Simulation summary

- Bi2Sb4Se2Te7 in Cm: PBE+D3(BJ) unit cell dimension a 22.13 angstrom, unit-cell parameter b 4.255 angstrom, c 10.20 angstrom, volumetric mass density 6.971 g/cc, mean nearest-neighbor separation 2.970 angstrom, lattice angle β of the conventional cell 103.9 degrees
- TbRhSi$_3$ (terbium rhodium silicide) in I4mm, tetragonal, +1.5% (001) biaxial strain: PBE unit cell dimension a 4.239 angstrom, c 9.701 angstrom, volumetric mass density 6.594 g/cc, mean nearest-neighbor separation 2.506 angstrom, distance from silicon to the closest atom in its first coordination shell 2.337 angstrom, longest Si bond length in the first coordination shell 2.568 angstrom
- OsRh$_3$B$_8$ (osmium rhodium boride) in Amm2, orthorhombic, -0.8% (001) biaxial strain: LDA unit cell dimension a 4.574 angstrom, unit-cell parameter b 5.747 angstrom, c 8.007 angstrom, volumetric mass density 9.236 g/cc, mean nearest-neighbor separation 1.890 angstrom, distance from osmium to the closest atom in its first coordination shell 2.131 angstrom
- intermetallic MnFeNi$_6$ in P4/mmm, tetragonal, +3% strain applied along the [001] axis: LDA unit cell dimension a 4.842 angstrom, c 3.559 angstrom, volumetric mass density 9.213 g/cc, mean nearest-neighbor separation 2.413 angstrom, distance from nickel to the closest atom in its first coordination shell 2.406 angstrom, longest Ni bond length in the first coordination shell 2.477 angstrom
- stishovite (SiO2) in P42/mnm, +1.2% uniaxial strain along [110]: PBE unit cell dimension a 4.262 angstrom, c 2.685 angstrom, volumetric mass density 4.093 g/cc, mean nearest-neighbor separation 1.774 angstrom, distance from oxygen to the closest atom in its first coordination shell 1.770 angstrom, longest O bond length in the first coordination shell 1.865 angstrom [measured: unstrained SiO2 (stishovite, P42/mnm): a = 4.18, c = 2.67 Å (298 K), density 4.289 g/cm³]
- Fe$_2$O$_8$Si$_2$Sr in P$\bar{3}$, trigonal: PBE+U unit cell dimension a 5.362 angstrom, c 7.868 angstrom
- rhombohedral LaAlO3 in R-3c, +3% biaxial strain in the (0001) plane: LDA unit cell dimension a 5.468 angstrom, c 12.77 angstrom, volumetric mass density 6.444 g/cc, mean nearest-neighbor separation 2.034 angstrom, distance from oxygen to the closest atom in its first coordination shell 1.919 angstrom, longest O bond length in the first coordination shell 1.919 angstrom [measured: unstrained LaAlO3 (pseudocubic perovskite, R-3c): density 6.51 g/cm³ (single crystal, 298 K); unstrained LaAlO3 (pseudocubic, R-3c): a = 3.792 Å (298 K, pseudocubic cell)]
- wurtzite InP in P63mc, -2% biaxial strain in the (11-20) plane: PBEsol unit cell dimension a 4.101 angstrom, c 6.667 angstrom, volumetric mass density 4.897 g/cc, mean nearest-neighbor separation 2.516 angstrom, distance from phosphorus to the closest atom in its first coordination shell 2.516 angstrom, longest P bond length in the first coordination shell 2.530 angstrom [measured: InP (P63mc): a = 4.142, c = 6.801 Å (nanostructure, X-ray diffraction); unstrained InP (zincblende, F-43m): density 4810 kg/m³ (298 K)]
- GeN$_4$SiSn in Pm, monoclinic, +1% (001) biaxial strain: PBE unit cell dimension a 8.288 angstrom, unit-cell parameter b 3.177 angstrom, c 8.239 angstrom, volumetric mass density 4.853 g/cc, mean nearest-neighbor separation 1.830 angstrom, distance from tin to the closest atom in its first coordination shell 1.999 angstrom
- InGaAlN$_3$ (indium gallium aluminum nitride) in Cm, monoclinic, -2.4% (010) biaxial strain: PBE unit cell dimension a 11.94 angstrom, unit-cell parameter b 3.354 angstrom, c 7.666 angstrom, volumetric mass density 5.685 g/cc, mean nearest-neighbor separation 1.937 angstrom, distance from aluminum to the closest atom in its first coordination shell 1.840 angstrom
- rutile manganous fluoride: r²SCAN unit cell dimension a 4.867 angstrom, c 3.294 angstrom, volumetric mass density 3.956 g/cc, mean nearest-neighbor separation 2.091 angstrom [measured: a = 4.874, c = 3.311 Å (diffraction), density 3.98 g/cm³ (single crystal)]
- intermetallic AgCu$_3$In$_2$ in Amm2, orthorhombic, +2.4% (001) biaxial strain: PBEsol unit cell dimension a 4.691 angstrom, unit-cell parameter b 4.715 angstrom, c 8.624 angstrom, volumetric mass density 9.196 g/cc, mean nearest-neighbor separation 2.679 angstrom, distance from silver to the closest atom in its first coordination shell 2.658 angstrom
- TiCo in Pm-3m: PBEsol (remark: not the ground state) unit cell dimension a 2.937 angstrom, volumetric mass density 7.002 g/cc, mean nearest-neighbor separation 2.543 angstrom, distance from titanium to the closest atom in its first coordination shell 2.543 angstrom, longest Ti bond length in the first coordination shell 2.543 angstrom [measured: a = 2.988 Å (cubic)]
- C$_3$Si in Imm2, orthorhombic, +1% strain applied along the [100] axis: PBEsol unit cell dimension a 2.806 angstrom, unit-cell parameter b 9.420 angstrom, c 4.913 angstrom, volumetric mass density 3.279 g/cc, mean nearest-neighbor separation 1.625 angstrom, distance from silicon to the closest atom in its first coordination shell 1.837 angstrom
- ScYAl$_2$O$_6$ (scandium yttrium aluminum oxide) in P$\bar{3}$m1, trigonal, at p = 2.5 GPa: PBE unit cell dimension a 3.344 angstrom, c 11.53 angstrom, volumetric mass density 4.222 g/cc, mean nearest-neighbor separation 1.931 angstrom, distance from oxygen to the closest atom in its first coordination shell 1.841 angstrom, longest O bond length in the first coordination shell 1.931 angstrom
- MgSn$_2$ZnO$_4$ (magnesium tin zinc oxide) in I4mm, tetragonal: PBE+D3(BJ) unit cell dimension a 5.483 angstrom, c 9.022 angstrom, volumetric mass density 4.788 g/cc, mean nearest-neighbor separation 2.063 angstrom